Computed values

## 1T-SnSe2
HSE06 results
theoretical band gap: 0.95 eV
experiment: band gap 1.2 eV (300 K, optical absorption)

## Ga3 N4 Ti1 in Pm-3m
PBE results
theoretical band gap: 0.00 eV

## zinc-blende CdS in F-43m, under uniaxial strain of +1.5% in the [111] direction
GW (G₀W₀@LDA) results
theoretical band gap: 1.95 eV
experiment: unstrained CdS (zincblende, F-43m): band gap 2.4 eV (300 K, direct)

## Hf1 Nb3 O8 in P-42m
r2SCAN results
theoretical band gap: 0.00 eV